First-principles data

Crystal & Space group & Case & Method & Remark & Result & measured \\
\hline
In4Te3 & Pnnm & - & GGA-PBEsol & - & calculated band gap 0.1 eV & band gap 0.48 eV \\
YbCd6 & I23 & - & r2SCAN+D3 & - & energy of formation -0.2 eV/atom & - \\
eulytite (Bi4Si3O12) & - & - & LAK & - & lattice constant a 10.406 Å & a = 10.294 Å (eulytite) \\
Heusler Pd2TiSn & Fm-3m & - & B3LYP & - & net moment 0.0 μB/atom & - \\
Sr(OH)2 & Pnma & - & HSEsol & - & calculated band gap 5.9 eV & - \\
K2Mg(CO3)2 & R-3m & - & revTPSS & - & isotropic shear modulus 26.4 GPa; isotropic Young's modulus 67.6 GPa; isotropic Poisson's ratio 0.281; elastic constant C11 158 GPa; elastic constant C12 47.7 GPa; elastic constant C13 21.5 GPa & - \\
1:2 ordered perovskite Ba3MgTa2O9 & - & - & r²SCAN & - & energy of formation -3.3 eV/atom & - \\
CrF3 & R-3c & - & r2SCAN0 & - & calculated band gap 7.0 eV & - \\
Ba6SbB3S12 & P21/c & - & optB86b-vdW & - & energy of formation -1.5 eV/atom & - \\
B1 SrSe & - & - & B3LYP & - & TO phonon at Γ 124 cm⁻¹ & zone-centre TO phonon 141 cm⁻¹ \\
CsCl-type ScIr & - & - & r2SCAN+rVV10 & - & cohesive energy 7.01 eV per atom & - \\
L21 Ni2MnIn & - & - & HSEsol & - & volume 14 Å³/atom & volume 14.01 Å³/atom (diffraction) \\
thortveitite-type Mn2P2O7 & - & - & r²SCAN & in its own antiferromagnetic order & net moment 0.0 μB/atom & - \\
Pd3P2S8 & P-3m1 & - & AM05 & - & lattice constant a 7.132 Å; lattice constant c 7.535 Å & a = 6.836, c = 7.239 Å (trigonal, single crystal) \\
half-Heusler HfCoSb & F-43m & - & GGA-PBEsol & - & elastic constant C33 300 GPa; elastic constant C44 79.3 GPa; elastic constant C66 79.3 GPa & - \\
D024 HfPd3 & P6_3/mmc & - & DFT-LDA & - & volume 15 Å³/atom & volume 15.57 Å³/atom (diffraction) \\
thenardite (Na2SO4) & Fddd & - & r2SCAN0 & - & energy of formation -2.0 eV/atom & formation enthalpy -1387.8 kJ/mol (thenardite, 298 K) \\
kosmochlor (NaCrSi2O6) & - & - & LAK & - & lattice constant a 9.625 Å; lattice constant b 8.737 Å; lattice constant c 5.296 Å; cell angle β 107.89 degrees & a = 9.579, b = 8.722, c = 5.267 Å (single crystal, 297 K, single-crystal X-ray diffraction, on the paper's own axes) \\
zinc-blende InP & F-43m & - & r2SCAN+rVV10 & - & volume 25 Å³/atom & volume 25.41 Å³/atom (diffraction) \\
HgCr2S4 & Fd-3m & on the r2SCAN structure & G0W0@HSE06 & - & calculated least direct gap 1.57 eV & optical gap 1.4 eV (spinel, 298 K) \\
CrB & Cmcm & - & DFT-LDA & - & spin moment of Cr 0.00 μB & - \\
NaBa2Cu3S5 & C2/m & - & revPBE & - & lattice constant a 16.776 Å; lattice constant b 5.645 Å; lattice constant c 10.521 Å; cell angle β 98.40 degrees & - \\
rock-salt SrO & Fm-3m & - & GGA-PBE & - & electronic permittivity 3.79 & electronic permittivity 3.46 \\
Cs2W3O9(TeO3) & P6_3 & - & r²SCAN & - & elastic constant C33 49.9 GPa; elastic constant C44 19.0 GPa; elastic constant C66 48.5 GPa & - \\